First-principles data

Task: estimate the PET-OMat-S (machine-learned potential) result for LiRuCd2 (Fm-3m).
Answer: bulk modulus K 86 GPa

Task: estimate the DFT (PBEsol) result for titanium dioxide (P3_221).
Answer: bulk modulus K 36 GPa
Experiment gives TiO2 (tetragonal) a bulk modulus of 206 GPa (293 K, polycrystal average from single-crystal data).

Q: What does PET-OMat-S (machine-learned potential) give for NaLaW2Se8 (I-4)?
A: The bulk modulus K is 30 GPa.

Q: What does DFT (PBE) give for Ta4N (Pm-3m)?
A: The bulk modulus K is 249 GPa.

Task: estimate the DFT (PBE) result for Al3AsSb2 (Imm2).
Answer: bulk modulus K 54 GPa

Task: estimate the MACE-MPA-0 (machine-learned potential) result for CoCu3 (P-6m2).
Answer: bulk modulus K 137 GPa

Task: estimate the DFT (PBE) result for CdZn2S3 (P3m1).
Answer: bulk modulus K 62 GPa

Task: estimate the MACE-MPA-0 (machine-learned potential) result for YSc2Ga2N5 (R3m).
Answer: bulk modulus K 179 GPa

Task: estimate the vdW-DF-cx+U result for ceria (cerium dioxide) (Fm-3m).
Answer: bulk modulus K 197 GPa
When CeO2 (Fm-3m) is measured, the bulk modulus is 204 GPa (fluorite, 300 K).

Q: What does DFT (PBEsol) give for PtCo2Si3 (P4/mmm)?
A: The bulk modulus K is 222 GPa.

Task: estimate the MACE-MPA-0+D3(BJ) (machine-learned potential) result for InGa2AlO6 (R3).
Answer: bulk modulus K 193 GPa

Q: What does PBE+D3(BJ) give for 1T-SnSSe?
A: The bulk modulus K is 36 GPa.

Task: estimate the SevenNet-0 (machine-learned potential) result for HfZrW2Cr2 (Imm2).
Answer: bulk modulus K 198 GPa

Task: estimate the PW91 result for ordered Ge0.5Sn0.5O2 (Cmmm).
Answer: bulk modulus K 198 GPa

Q: What does PET-MAD-S 1.6 (machine-learned potential) give for Cd2HgS2Se (Imm2)?
A: The bulk modulus K is 55 GPa.

Task: estimate the SevenNet-l3i5 (machine-learned potential) result for CdCuO2 (P4/mmm).
Answer: bulk modulus K 132 GPa